* zirconium monosulfide (No. 129), -3% isotropic strain within the (110) plane: GFN1-xTB (tight binding) average volume per atom 19.3 Å³ per atom; vs experiment: unstrained ZrS (P4/nmm): volume 19.88 Å³/atom (diffraction)
* Hf2CoIn (P4/mmm), spins ferromagnetic: PBEsol average volume per atom 18.1 Å³ per atom
* francium silver copper sulfide (FrAgCu2S2) (No. 12): PBEsol average volume per atom 28.4 Å³ per atom
* magnesium cadmium mercury selenide (MgCdHg2Se4) (No. 160), R3m atomic arrangement with 10% mixed pairs: SevenNet-0+D3(BJ) (machine-learned potential) average volume per atom 28.4 Å³ per atom
* tin antimonide (SnSb3) (No. 139): SevenNet-0 (machine-learned potential) average volume per atom 30.0 Å³ per atom
* TiMn4Al (F-43m): CHGNet 0.3.0 (machine-learned potential) average volume per atom 12.4 Å³ per atom
* Hf4Pt2In5 intermetallic (No. 10), -2.25% isotropic strain within the (001) plane: PET-OMAD-S (machine-learned potential) average volume per atom 20.0 Å³ per atom
* CoNi2Cu2Al5 (P4mm): PET-OMat-S (machine-learned potential) average volume per atom 12.4 Å³ per atom
* CoCuAl2 intermetallic (No. 139), [110] axis strained uniaxially by +2%: EAM (force field) average volume per atom 13.4 Å³ per atom
* aluminum tantalum carbide (Al2TaC2) (No. 71): r2SCAN average volume per atom 11.9 Å³ per atom
* HgPbSe (P4/nmm): WC average volume per atom 27.4 Å³ per atom
* Cs2RbKCd4Sb4 (No. 12), P = 4 GPa: PET-OMat-S (machine-learned potential) average volume per atom 33.4 Å³ per atom
* iridium diselenide (No. 205): HSE06 average volume per atom 18.1 Å³ per atom; vs experiment: IrSe2 (Pnma): volume 19.35 Å³/atom (diffraction)
* Ca4GeTe2S3 (C2): HSE06 average volume per atom 26.7 Å³ per atom
* Ti7Mn2 intermetallic (No. 12), -0.8% isotropic strain within the (001) plane: r2SCAN average volume per atom 15.3 Å³ per atom
* NbCu2CoAl2 (Pmma): PBEsol average volume per atom 12.9 Å³ per atom